DFT results

Compound & Space group & Case & Theory & Remark & Result & observed \\
\hline
PbHfO3 & Pm-3m & on the lattice of PbTiO3 & PET-OMat-S (machine-learned potential) & - & G$_{VRH}$ 113.4 GPa; Hill-averaged Young's modulus 300.3 GPa; second-order elastic constant C$_{11}$ 551.6 GPa; second-order elastic constant C$_{12}$ 151.3 GPa; second-order elastic constant C$_{44}$ 76.03 GPa & - \\
MgHg$_{2}$Te$_{3}$ & I$\bar{4}$m2 & -1.6% uniaxial deformation along [110] & PBEsol & - & cell length a 4.588 Å; c-axis length 19.44 Å; calculated density 6.562 g/cm3; avg. NN distance r$_{NN}$ 2.801 Å; shortest Mg–neighbor distance in the first coordination shell 2.786 Å; longest Mg–X distance (X = first-shell neighbor) 2.786 Å & - \\
Y$_{2}$ScGaN$_{4}$ & P2/m & - & GW (G0W0 from PBE) & - & theoretical VBM–CBM gap 1.06 eV & - \\
hcp Au & P6$_{3}$/mmc & - & PET-OMat-S (machine-learned potential) & - & θ$_{D}$^el 109.0 K & Au (Fm-3m): Debye temperature 175 K (from electrical resistivity) \\
Zn$_{3}$S$_{2}$Te & P3m1 & - & PBE & - & calculated density 4.642 g/cm3; avg. NN distance r$_{NN}$ 2.401 Å; cell length a 4.027 Å; c-axis length 9.880 Å; average Zn-site bond length (4 nearest neighbors) 2.472 Å & - \\
rhombohedral CsGeBr$_{3}$ & R3m & shear strain of +2.25% between the [0001] and [11$\bar{2}$0] directions & PBEsol & - & theoretical lowest direct bandgap 0.480 eV & - \\
Mo$_{3}$RuNi$_{2}$Si$_{3}$ & P3m1 & - & WC & - & N(E) within ~0.2 eV of E$_{F}$ 0.306 states/eV per atom & - \\
2H epsilon-GaSe & - & - & HSE06@PBE & - & theoretical VBM–CBM gap 1.53 eV & band gap 2.0 eV (300 K) \\
WMo$_{3}$Se$_{8}$ & Pmm2 & +1.5% uniaxial deformation along [100] & LDA & - & theoretical VBM–CBM gap 0.82 eV & - \\
RuRhCo$_{2}$ & P3m1 & - & PBEsol & - & magnetic moment per atom 0.75 μB per atom & - \\
GePb$_{3}$ & P2/m & - & optB88-vdW & - & cell volume per atom 29.4 A^3/atom & - \\
BaPbHf2O6 & P4/mmm & at 5 GPa & r²SCAN+rVV10 & doubtful & directionally averaged hole effective mass (harmonic mean) 1.561 mₑ & - \\
NaInTe$_{2}$ & I4/mcm & P = 2 GPa & PBEsol & - & directionally averaged hole effective mass (harmonic mean) 0.420 mₑ & - \\
high quartz (SiO$_{2}$) & - & -0.5% uniaxial deformation along [0001] & vdW-DF2 & - & energy difference ΔE with respect to the unstrained lattice 0.088 meV per atom; applied uniaxial stress (σ > 0 for tension) -0.384 GPa & - \\
wurtzite InSb & - & - & r2SCAN & - & B$_{0}$ 42 GPa & InSb (zincblende, F-43m): bulk modulus 47 GPa \\
Y5Bi3 & P63/mcm & - & WC & doubtful: it includes the strain energy of another functional's geometry & E$_{form}$ -0.82 eV per atom & - \\